Computed values

According to DFT (PBEsol), MnFeZrGe2 in I-4m2 has a magnetization M of 0.73 μ_B/atom.

At the optB86b-vdW level, Ti₂Ag in Cmmm shows a magnetization M of 0.25 μ_B/atom.

At the r2SCAN meta-GGA level, Mn₂Pt₅Co in P3m1 (+1.5% biaxial strain in the (0001) plane) shows a magnetization M of 1.39 μ_B/atom.

According to optB86b-vdW, Fe₂PdPtTe₈ in C2/m (+2% biaxial strain in the (001) plane) has a magnetization M of 0.14 μ_B/atom.

At the r2SCAN meta-GGA level, Mo₄GaTe₄Se₄ in F4̄3m (-0.75% biaxial strain in the (001) plane) shows a magnetization M of 0.08 μ_B/atom.

According to rMS-RPBEl, TaMn₂Ga in P4/mmm (+1.2% biaxial strain in the (001) plane) has a magnetization M of 0.49 μ_B/atom.

At the HSE06 hybrid DFT level, Ti₃WRu₃Co in P4mm shows a magnetization M of 0.24 μ_B/atom.

At the r2SCAN meta-GGA level, ZrCrIr₆ in P4/mmm (on the lattice of VCrIr6) shows a magnetization M of 0.15 μ_B/atom.

According to mBEEF, Tl₃ErV₂O₈ in P3̄m1 has a magnetization M of 0.21 μ_B/atom.

At the SCAN level, Cs₃RhO₄ in I4/mmm (remark: doubtful: the run may have ended in a false, metastable or unconverged electronic or spin state) shows a magnetization M of 0.00 μ_B/atom.

According to r2SCAN+rVV10, SrMnCl₄ in P2/m (spins up-up-down) has a magnetization M of 0.28 μ_B/atom.

At the mBEEF level, GdTe₂ in P4/nmm (+2% uniaxial strain along [001], other dimensions held) shows a magnetization M of 2.33 μ_B/atom.

According to DFT-LDA, CoNi₃ in P6̄m2 (+1% biaxial strain in the (0001) plane) has a magnetization M of 0.86 μ_B/atom. In experiments on unstrained CoNi3 (alloy, Fm-3m), the saturation moment per atom is 0.9625 μB (magnetic induction).

At the DFT (PBEsol) level, VS in Fm-3m (remark: not the ground state) shows a magnetization M of 0.84 μ_B/atom.

According to DFT (PBEsol), Co₂Rh₃Pt₂ in C2/m has a magnetization M of 0.71 μ_B/atom.

According to DFT (PBEsol), H₂V₂O₅ in C2/m (+1.2% biaxial strain in the (001) plane) has a magnetization M of 0.22 μ_B/atom.

According to HSE06 hybrid DFT, MgCrF₆ in R3̄ has a magnetization M of 0.25 μ_B/atom.

According to r2SCAN meta-GGA, Fe₂CuAlC in P4/mmm has a magnetization M of 0.79 μ_B/atom.

At the LDA+U level, CuCoP₂O₇ in C2 (at 4 GPa) (remark: doubtful) shows a magnetization M of 0.36 μ_B/atom.

According to BLYP, Fe2WCSn in P4/mmm (-1% biaxial strain in the (001) plane) has a magnetization M of 0.70 μ_B/atom.

At the DFT (PBEsol) level, CrRhNi₂ in F222 (+1.2% biaxial strain in the (001) plane) (remark: doubtful: it relaxed to a cell whose proportions differ from the given one's by over 8%) shows a magnetization M of 0.00 μ_B/atom.

At the r2SCAN meta-GGA level, Mn3Sn2 in Pnma (+3.6% shear strain between [100] and [010]) shows a magnetization M of 2.13 μ_B/atom.

At the WC level, CdNiO₂ in Pmmm (on the lattice of MgNiO2) shows a magnetization M of 0.00 μ_B/atom.

At the HSE06 hybrid DFT level, Mg₂GdLi in I4/mmm shows a magnetization M of 0.00 μ_B/atom.